{"compound": "HfZrNi2Si2Ge2", "space_group": "Pmm2", "system": "(1+1) SL", "method": "DFT (LDA)", "near-Fermi-level density of states (DOS, window half-width ≈ 0.4 eV) [states/eV per atom]": 0.621}
{"compound": "Mg4Ag6InHg", "space_group": "P2/m", "system": "1 + 1 superlattice", "method": "r²SCAN+SOC", "near-Fermi-level density of states (DOS, window half-width ≈ 0.4 eV) [states/eV per atom]": 0.233}
{"compound": "Mo3WTe2S2Se4", "space_group": "Pm", "system": "(2+2) SL", "method": "r²SCAN+D3(BJ)", "remark": "doubtful", "reciprocal of the direction-averaged inverse hole effective mass [mₑ]": 0.789}
{"compound": "CaYSeS", "space_group": "P4/mmm", "system": "1 + 1 superlattice", "method": "hybrid DFT (HSE06)", "near-Fermi-level density of states (DOS, window half-width ≈ 0.4 eV) [states/eV per atom]": 0.261}
{"compound": "Ir2CoNi", "space_group": "I-4m2", "method": "PET-OMat-S (machine-learned potential)", "volume per atom [Å³ per atom]": 12.6}
{"compound": "YBiO3", "space_group": "P3m1", "system": "(1+1) SL", "lab value": "YBiO3 (defective fluorite-type cubic, Fm-3m): smallest direct gap 3.6 eV (film, spectroscopic ellipsometry and optical transmission)", "method": "hybrid DFT (HSE06)", "computed bandgap [eV]": 3.75}
{"compound": "Zr8MnNi", "space_group": "C2/m", "system": "(2+2) SL", "method": "DFT (r2SCAN)", "remark": "doubtful: the cells may differ in a second way, such as a distortion that only some of them made, so their differences needn't come from the stated change", "mean interatomic distance between nickel and its 8 nearest neighbouring atoms [Å]": 2.812}
{"compound": "RbO", "space_group": "Cmce", "method": "PBE0", "photon energy at which the absorption coefficient reaches 10 μm⁻¹ [eV]": 5.217, "reflectivity at 589 nm [%]": 5.219, "refractive index at a wavelength of 589 nm": 1.592, "589 nm extinction coefficient": 0.000, "refractive index at a wavelength of 193 nm": 1.615, "193 nm extinction coefficient": 0.067}
{"compound": "Ti6SnGeN2", "space_group": "C2/m", "system": "(2+2) SL", "method": "hybrid DFT (HSE06)", "formation energy per atom [eV per atom]": -1.13}
{"compound": "SnZnS2", "system": "2D sheet", "method": "HISS", "computed bandgap [eV]": 1.67}
{"compound": "TiGaRuIr", "space_group": "F-43m", "system": "1 + 1 superlattice", "method": "SevenNet-l3i5 (machine-learned potential)", "Debye temperature from elastic wave velocities [K]": 256.2}
{"compound": "Ta2NbMo3", "space_group": "R-3m", "method": "PET-OMAD-S (machine-learned potential)", "volume per atom [Å³ per atom]": 17.0}